Calculated properties

Within GFN1-xTB (tight binding), Si<sub>8</sub>Ge<sub>3</sub>C (Pm) is found to have a V/N of 20.0 Å^3/atom.
SnSiO4 (P321) was studied in SevenNet-l3i5 (machine-learned potential), where its V/N equals 19.9 Å^3/atom.
Within r2SCAN meta-GGA, ordered AlAs<sub>0.5</sub>P<sub>0.5</sub> (P-4m2) is found to have a V/N of 21.7 Å^3/atom.
Within DFT (PBE), CaF2-type NiSi<sub>2</sub> is found to have a V/N of 13.5 Å^3/atom. Experimentally, it has a volume of 13.17 Å³/atom (diffraction).
Pd2SeS3 (Pc) was studied in PET-MAD-S 1.6 (machine-learned potential), where its V/N equals 20.7 Å^3/atom.
Ga<sub>6</sub>PNAs<sub>4</sub> (Cm) was studied in DFT-LDA, where its V/N equals 19.9 Å^3/atom.
ScAlO<sub>3</sub> (R-3c) was studied in MACE-MPA-0 (machine-learned potential), where its V/N equals 9.6 Å^3/atom. In the lab, ScAlO3 (Pnma) shows a volume of 9.30 Å³/atom (diffraction).
Zn2Ga2InAlO8 (Pm, monoclinic) was studied in DFT-LDA, where its V/N equals 10.7 Å^3/atom.
Within MACE-MPA-0 (machine-learned potential), Nb<sub>3</sub>Mo<sub>4</sub> (C2/m) is found to have a V/N of 16.6 Å^3/atom.
Within DFT-LDA, ordered PbS<sub>0.8</sub>Te<sub>0.2</sub> (C2/m) is found to have a V/N of 25.9 Å^3/atom.
Li<sub>5</sub>Mg (P-62m) was studied in MEAM (force field), where its V/N equals 20.4 Å^3/atom.
V<sub>2</sub>O<sub>5</sub> (Pmmn) was studied in DFT-LDA, where its V/N equals 11.5 Å^3/atom. As measured, it has a volume of 12.65 Å³/atom (diffraction).
fcc Cu was studied in DFT (PBE), where its V/N equals 11.9 Å^3/atom. When it is measured, the volume is 11.81 Å³/atom (diffraction).
Within PET-OMat-S (machine-learned potential), InGaN2 (Pmn21) is found to have a V/N of 13.8 Å^3/atom.
Within SevenNet-l3i5 (machine-learned potential), Sr2CuO3 (Immm) is found to have a V/N of 14.9 Å^3/atom. As measured, it has a volume of 14.54 Å³/atom (diffraction).
Within MACE-MPA-0+D3(BJ) (machine-learned potential), InP<sub>3</sub>O<sub>9</sub> (Cc) is found to have a V/N of 13.4 Å^3/atom. Experimentally, it has a volume of 13.12 Å³/atom (diffraction).